DFT results

crystal; space group; functional; atomic volume [Å^3/atom]; expt.
O2 Sb1; No. 33; r²SCAN+rVV10; 12.8; volume 12.90 Å³/atom (diffraction)
Nd10 O1 Se14; No. 142; RPBE; 26.7; volume 25.10 Å³/atom (293 K, diffraction)
kagome metal CsTi3Bi5; -; SCAN; 31.0; -
Cr3Ir; Pm-3n; DFT-PBEsol; 12.1; volume 12.71 Å³/atom (diffraction)
Al1 La1; No. 63; optB88-vdW; 26.4; -
C15 LaRh2; No. 227; MACE-MPA-0 (a learned potential that was trained on PBE), at its own relaxed structure and not DFT's; 19.2; volume 18.49 Å³/atom (diffraction)
L12 ScAl3; -; vdW-DF-cx; 17.0; -
RuO2; Pa-3; vdW-DF-cx; 9.4; RuO2 (P42/mnm): volume 10.46 Å³/atom (diffraction)